Cr3Rh13 in Amm2, at a pressure of 4 GPa
functional: SevenNet-l3i5 (machine-learned potential)
cell volume per atom: 13.6 Å^3/atom

Ca2Li2STeF2 in P4mm
functional: r2SCAN+rVV10
formation energy per atom: -2.64 eV/atom

AuCd2 in Immm
functional: PET-OMat-S (machine-learned potential)
remark: without LO-TO splitting
ω_max(Γ): 138 cm-1

C8H10N2 in P21/c, at a pressure of 4 GPa
functional: PET-MAD-S 1.6+D3(BJ) (machine-learned potential)
cell volume per atom: 7.3 Å^3/atom
measured: C8H10N2 (P21/c) at ambient pressure: volume = 9.35 Å³/atom (295 K, diffraction)

VRuFe2 in P4/mmm
functional: revTPSS
remark: doubtful
formation energy per atom: -0.05 eV/atom

Zr8Zn2GaPd in P422
functional: PBEsol
formation energy per atom: -0.33 eV/atom

CaInVF6 in P312, +2% uniaxial strain along [0001]
functional: HSE06
mean transverse strain ε_trans: -0.357 %

Sc3Ir2Zn in P4/mmm
functional: PBEsol
wavenumber of the lowest-lying optical phonon at the Brillouin zone centre (negative if imaginary): 85.37 cm-1

Zn7Se6Te in R3m
functional: Stillinger-Weber (force field)
cell volume per atom: 23.7 Å^3/atom

Hf2Zr2Se7Te in Cm, at a pressure of 1.5 GPa
functional: r2SCAN+D3(BJ)
density of states within about 0.4 eV of the Fermi energy: 0.126 states/eV per atom

Ta2SnSe4 in Imm2
functional: SOGGA
density of states within about 0.2 eV of the Fermi energy: 0.287 states/eV per atom

CaSiN2 in I-42d
functional: PBEsol
wavenumber of the lowest-lying optical phonon at the Brillouin zone centre (negative if imaginary): 158.4 cm-1
relative permittivity ε_r (electronic contribution, averaged over directions): 5.068
long-wavelength refractive index n_∞ averaged over polarisation directions: 2.251
birefringence (n_e − n_o): -0.033